DFT results

Mo2Ag2Cu in I4mm, No. 107 by HSE -> volume 15.2 Å³ per atom
K3In2Br5 in I4/mmm, No. 139, +3.38% shear strain between [110] and [001] by GGA-PBEsol (remark: without LO-TO splitting) -> top optical phonon 135 cm⁻¹
Cd2HfO4 in Cmmm, No. 65 by MACE-MPA-0 (machine-learned potential) -> highest zone-centre vibration of the computed cell 662.9 cm⁻¹
ZrTiC in C2/m, No. 12 by r²SCAN -> lattice constant a 10.43 Å, lattice constant b 3.221 Å, lattice constant c 5.553 Å, density 5.487 g/cm³, mean distance to the nearest neighbour 2.175 Å, β of the conventional cell 101.2 °
HfNb3C2N2 in Pmmm, No. 47 by GGA-PBEsol -> elastic Debye temperature 645.9 K
BaLaPd6Au4 in Immm by GGA-PBEsol (remark: without LO-TO splitting) -> top optical phonon 227 cm⁻¹
T′-phase La2CuO4, -2.25% biaxial strain in the (100) plane by GGA-PBEsol (remark: without LO-TO splitting) -> top optical phonon 516 cm⁻¹ [experiment: unstrained La2CuO4 (Cmce): highest zone-centre phonon 684 cm⁻¹ (10 K, infrared reflectance with Kramers-Kronig analysis)]
PdNiIn2 in Fm-3m by MACE-MPA-0 (machine-learned potential) -> longitudinal speed of sound in a polycrystal 3.957 km/s, transverse speed of sound in a polycrystal 1.674 km/s, elastic Debye temperature 219.9 K
GeAsSe in Pnna, No. 52 by PET-MAD-S 1.6+D3(BJ) (machine-learned potential) -> volume 25.7 Å³ per atom [experiment: volume 24.94 Å³/atom (diffraction)]
ZrTi2S3Se3 in P3m1, No. 156, on the lattice of ZrSn2S3Se3 by HSE06+D3(BJ) -> computed smallest direct gap 0.783 eV
InAu2Sb in R-3m by HSEsol -> computed band gap 0.00 eV
NbPd in P4/nmm by GGA-PBEsol -> volume 16.2 Å³ per atom
Cd2Zn5Te7 in R3m, No. 160 by vdW-DF -> volume 33.9 Å³ per atom
rhombohedral BaTiO3, +2.25% uniaxial strain along [11-20], other dimensions held by BEEF-vdW -> energy relative to the unstrained cell 4.011 meV/atom, uniaxial stress, positive in tension 4.424 GPa
Ba2CoO3 in Immm, No. 71 by LDA -> net moment 0.26 μB per atom
Ce2Ru2Zn in Immm, No. 71 by HSE -> density of states within about 0.2 eV of the Fermi level 0.713 states/eV per atom
Ti4AuZn in P4/mmm, No. 123, on the lattice of Ti4NiZn by GGA-PBEsol -> density of states within about 0.2 eV of the Fermi level 0.647 states/eV per atom, Drude plasma energy (mean over directions) 3.379 eV, Drude plasma energy (in the basal plane) 3.575 eV, Drude plasma energy (along c) 2.948 eV, resistivity times mean free path, ρλ (mean over directions) 14.05 10⁻¹⁶ Ω m², resistivity times mean free path, ρλ (in the basal plane) 12.43 10⁻¹⁶ Ω m²
ZnCuO2 in P4/mmm by r2SCAN+D3(BJ) -> density of states within about 0.4 eV of the Fermi level 0.360 states/eV per atom, highest zone-centre vibration of the computed cell 485.6 cm⁻¹, energy of mixing from ZnO and CuO in the Fm-3m structure 0.119 meV/atom
CoSb2-type IrN2, +1.2% biaxial strain in the (010) plane by HSE -> longest distance from N to its first shell of neighbours 1.420 Å, strain normal to the (010) plane -0.330 %
Zr2InAl in P4/mmm, No. 123, +1% biaxial strain in the (100) plane, other dimensions held by HSE (remark: without LO-TO splitting) -> top optical phonon 294 cm⁻¹
MgCd2SeSTe in Cm, No. 8 by HSE -> lattice constant a 14.37 Å, lattice constant b 4.349 Å, lattice constant c 6.137 Å, density 4.669 g/cm³, mean distance to the nearest neighbour 2.565 Å, β of the conventional cell 115.2 °
Si4CGe3 in Amm2, No. 38 by MS1 -> density of states within about 0.2 eV of the Fermi level 0.043 states/eV per atom
MoRu2Co in P4/mmm, No. 123 by PET-OMat-S (machine-learned potential) -> lowest optical phonon at the zone centre (negative if imaginary) 119.3 cm⁻¹
Al4C2SSe in I-4, No. 82, +5.4% shear strain between [100] and [001] by GGA-PBEsol (remark: without LO-TO splitting) -> top optical phonon 759 cm⁻¹
Zr6PtSb2 in P-62m, No. 189, +3.6% biaxial strain in the (11-20) plane by HSE -> density of states within about 0.2 eV of the Fermi level 0.561 states/eV per atom, energy relative to the unstrained cell 37.55 meV/atom, mean in-plane stress, positive in tension 7.022 GPa
Ca2AuN in R3m, No. 160 by optB88-vdW (remark: doubtful) -> mean electron mass 0.18 electron masses
TiO2 in C2/m, No. 12 by WC -> computed band gap 2.45 eV [experiment: TiO2 (phase not stated): band gap 3.0 eV (298 K)]
BaFeRhP2 in I-4m2, No. 119 by r2SCAN+rVV10 -> energy of formation -0.93 eV per atom
Bi3AlSe6 in R3m by GFN1-xTB (tight binding) (remark: without LO-TO splitting) -> top optical phonon 277 cm⁻¹
CaO by GGA-PBEsol -> volume 13.5 Å³ per atom [experiment: volume 13.97 Å³/atom (293 K, diffraction)]
Cd5STe4 in I-4, No. 82, +2.25% shear strain between [001] and [110] by TASK -> computed smallest direct gap 1.897 eV
K2SrIn in P4/mmm, No. 123 by r2SCAN+SOC (remark: doubtful) -> mean Fermi velocity 2.812 10⁵ m/s